Simulation summary

| formula | theory | volume [Å³/atom] | measured |
|---|---|---|---|
| monoclinic double perovskite Sr2CaMoO6 | hybrid DFT (HSE06) | 14 | volume 13.79 Å³/atom (diffraction) |